Calculated properties

With PBE, we obtain for V2S5 in No. 65 a V/N of 22.0 Å³/atom.
Calculations on Ge4SnSiN8 in R3m (-1% biaxial strain in the (0001) plane) with r2SCAN yield a V/N of 10.0 Å³/atom.
With MACE-MPA-0 (machine-learned potential), we obtain for wurtzite InSb (at 3 gigapascals) a V/N of 33.8 Å³/atom. In the lab, InSb (F-43m) at ambient pressure shows a volume of 33.98 Å³/atom (diffraction).
Calculations on Y2Al3BN6 in No. 8 (at 4.5 gigapascals) with PET-OMat-S+D3(BJ) (machine-learned potential) yield a V/N of 11.7 Å³/atom.
With LDA, we obtain for BiBr3 in No. 182 (-4.5% (0001) biaxial strain) a V/N of 30.6 Å³/atom. Measurements on unstrained BiBr3 (C2/m) find a volume of 36.37 Å³/atom (diffraction).
With PET-OMAD-S (machine-learned potential), we obtain for Pb3La3TlGa2 in No. 143 a V/N of 27.6 Å³/atom.
Calculations on InGa4P4Sb in No. 160 with PET-OMAD-S (machine-learned potential) yield a V/N of 22.7 Å³/atom.
With PBEsol, we obtain for GeSb2Se2Te2 in Imm2 a V/N of 28.6 Å³/atom.
Calculations on SiSn in No. 69 (-2.4% (010) biaxial strain) with GFN1-xTB (tight binding) (remark: doubtful: it relaxed to a cell whose proportions differ from the given one's by over 8%) yield a V/N of 27.2 Å³/atom.
With Tersoff (force field), we obtain for beta-tridymite SiO2 in No. 194 (uniaxial [1-100] strain of -3%) a V/N of 18.0 Å³/atom. In experiments on unstrained SiO2 (P63/mmc), the volume is 15.23 Å³/atom (diffraction).
With PBE+D3(BJ), we obtain for InGa5As6 in No. 156 a V/N of 24.0 Å³/atom.
With PBE, we obtain for Lu3ZrS4 in No. 221 a V/N of 19.1 Å³/atom.
Calculations on MgHgZn2Te4 in P-4m2 (-2.25% uniaxial strain along [100]) with PET-OMat-S (machine-learned potential) yield a V/N of 32.2 Å³/atom.
With PET-OMat-S (machine-learned potential), we obtain for FeAu3 in No. 221 (remark: not the ground state) a V/N of 16.8 Å³/atom.
Calculations on KIn2CP in No. 99 (-1.5% (110) biaxial strain) with r2SCAN yield a V/N of 24.9 Å³/atom.
Calculations on TiMoN2 in Pmm2 with PBEsol yield a V/N of 9.6 Å³/atom.